DFT results

| crystal | space group | system | method | remark | result | experimental value |
|---|---|---|---|---|---|---|
| CoNi3GeSi3 | Pm | +3% biaxial strain in the (010) plane | MACE-MPA-0 (machine-learned potential) | - | strain energy 7.885 meV/atom; avg. in-plane stress (+ = tension) 3.481 GPa | - |
| CdZnSSe | Pmm2 | +1.5% biaxial strain in the (100) plane | PBEsol | - | largest Cd–ligand distance in the first coordination shell 2.624 Å; strain component in the direction normal to (100) -1.287 % | - |
| TaMo₅N₆ | C2/m | +1.2% [010] uniaxial strain | PBEsol | - | lattice constant a 12.34 Å; unit-cell parameter b 2.879 Å; length of lattice vector c 7.498 Å; volumetric mass density 10.31 g/cc; avg. NN distance r_NN 2.159 Å; minimum distance from N to its nearest neighbors 2.145 Å | - |
| rutile-type silicon dioxide | - | under +0.75% shear between [110] and [001] | PBEsol | - | avg. NN distance r_NN 1.765 Å; minimum distance from Si to its nearest neighbors 1.763 Å; largest Si–ligand distance in the first coordination shell 1.814 Å | - |
| In₂NS | R-3m | - | PBE+rVV10L | - | density of electronic states g(E) within roughly 0.2 eV on either side of the Fermi level 0.247 states/eV per atom; ⟨v_F⟩ 9.190 10⁵ m/s | - |
| WCo₃Si₄ | R3 | - | SevenNet-l3i5 (machine-learned potential) | - | G_VRH 64.30 GPa; Hill Young's modulus E_H 174.4 GPa; elastic stiffness constant C11 290.7 GPa; elastic stiffness constant C12 165.2 GPa; elastic stiffness constant C13 148.7 GPa; elastic stiffness constant C33 311.8 GPa | - |
| ScBN₂ | P3m1 | at the lattice parameters of InBN₂ | vdW-DF | - | direction-averaged hole mass m_h (harmonic mean) 1.186 m₀ | - |
| Ba₂BiTaO₆ | R-3 | - | PBE | - | ΔE_f -2.57 eV atom⁻¹ | - |
| hexagonal Laves phase TiFe₂ | - | - | LAK | doubtful | density of electronic states g(E) within roughly 0.4 eV on either side of the Fermi level 0.549 states/eV per atom; spin polarization P close to the Fermi level -2.25 %; largest local spin magnetic moment μ_spin 2.436 μB | ordered moment = 1.4 μB (for Fe, the largest, on the 6h site, at 4 K) |
| MoWO₅ | I4mm | at p = 15 GPa | rev-vdW-DF2 | doubtful: it relaxed to a cell whose proportions differ from the given one's by over 8% | density of electronic states g(E) within roughly 0.2 eV on either side of the Fermi level 0.502 states/eV per atom | - |
| Mo2SeS3 | - | sheet, +1.6% biaxial strain in its plane | PW91 | - | ionization potential (IP) 5.69 eV | - |
| Hf₂NbO₆ | P-3m1 | - | PBE | - | density of electronic states g(E) within roughly 0.2 eV on either side of the Fermi level 0.699 states/eV per atom | - |